Computed values

Q: What does DFT (PBEsol) give for AgTaF6 [R-3m]?
A: The average volume per atom is 14.1 Å³/atom.
In experiments on AgTaF6 (P42/mcm), the volume is 14.98 Å³/atom (diffraction).

Q: What does DFT (PBEsol) give for Sn2PbSi [P-6m2] (-1% strain applied along the [0001] axis)?
A: The computed band gap E_g is 0.00 eV.

Task: estimate the HISS result for HfZr3Ge2N2 [P3m1].
Answer: computed band gap E_g 0.00 eV

Q: What does DFT (PBEsol) give for Sc2Zr2Si3GeAs4 [Fmm2]?
A: The incompressibility is 109 GPa.

Q: What does PET-OMat-S (machine-learned potential) give for LiAgAl2S4 [I-42m]?
A: The single-crystal elastic constant C44 is 27.99 GPa, the Hill-averaged Poisson ratio is 0.312, the polycrystalline longitudinal elastic wave velocity v_l is 5.436 km/s, the S-wave velocity of the polycrystalline material is 2.843 km/s and the Debye temperature from elastic wave velocities is 345.0 K.

Task: estimate the rSCAN result for Sr2IrH5 [I4mm].
Answer: directionally averaged hole effective mass (harmonic mean) 1.067 m_0

Task: estimate the DFT-LDA result for MgZrIrTl [F-43m].
Answer: computed band gap E_g 0.69 eV

Q: What does DFT (PBEsol) give for Cs4BeAs2 [R-3m]?
A: The incompressibility is 14 GPa.